tetragonal magnesium cadmium oxide (MgCdO2) (P-4m2) was studied in HSE03, where its theoretical energy gap equals 2.28 eV.
The (11-20) surface plane of rhombohedral BAlP2 (R3m) (t_film = 5.3 Å) was studied in HSE06, where its theoretical energy gap equals 1.07 eV.
Experiment gives AlN (F-43m) a band gap of 5.34 eV (zincblende). Within PBE0, AlN (F-43m) is found to have a theoretical energy gap of 5.26 eV.
In experiments on bulk MnBi (low-temperature phase, NiAs type, P63/mmc), the band gap is 0 eV (metallic, no gap). The (11-20) surface plane of hexagonal MnBi (manganese bismuth) (P63/mmc) (t_film = 8.4 Å) was studied in MS2, where its theoretical energy gap equals 0.00 eV.
Within HSE06, NaLiTaNbO6 (Cm) is found to have a theoretical energy gap of 5.11 eV.
The (10-10) surface plane of rhombohedral scandium indium nitride (ScInN2) (R-3m) (t_film = 4.7 Å) was studied in LDA, where its theoretical energy gap equals 0.00 eV.
The (11-20) surface plane of rhombohedral SiSn (R-3m) (H-terminated 4.2 Å slab) was studied in PW91, where its theoretical energy gap equals 1.81 eV.
In the lab, CuGaO2 (delafossite) shows an optical gap of 3.6 eV (direct absorption edge). rhombohedral CuGaO2 (copper gallium oxide) (R3m) was studied in rev-vdW-DF2, where its theoretical energy gap equals 0.00 eV.
trigonal Zn4S3Te (P3m1) was studied in PBE0@PBE, where its theoretical energy gap equals 1.87 eV.
When Si0.5Ge0.5 (alloy, amorphous) is measured, the optical gap is 1.45 eV (film, hydrogenated a-Si,Ge:H, about 50 at.% Ge, glow discharge, Tauc plot). Within HSE06@PBE, the (10-10) surface plane of 2H-SiGe (H-terminated 13.5 Å slab) (remark: doubtful: differences from other cells or methods may come from unequal k-meshes, smearings or other settings) is found to have a theoretical energy gap of 1.34 eV.
The (001) surface of OsO2 (P42/mnm) (9.6 Å film) was studied in PBEsol, where its theoretical energy gap equals 0.00 eV.
The (010) surface plane of monoclinic indium gallium aluminum phosphide (InGaAlP3) (Cm) (t_film = 7.9 Å) was studied in r2SCAN+D3(BJ), where its theoretical energy gap equals 1.71 eV.
cubic aluminum gallium phosphide (AlGa3P4) (P-43m) was studied in PBE0, where its theoretical energy gap equals 3.00 eV.
Within PBE+U, the (010) surface of Mg2Zn3Te5 (R3m) (4.4 Å film) is found to have a theoretical energy gap of 2.76 eV.
In2SeS (P3m1) was studied in GLLB-SC, where its theoretical energy gap equals 1.17 eV.
Experimentally, CuCrS2 (R3m) has a band gap of 0.83 eV (nanostructure, UV-vis-NIR absorption). The (11-20) surface plane of rhombohedral CuCrS2 (copper chromium disulfide) (R3m) (t_film = 3.5 Å) was studied in HSE06, where its theoretical energy gap equals 0.00 eV.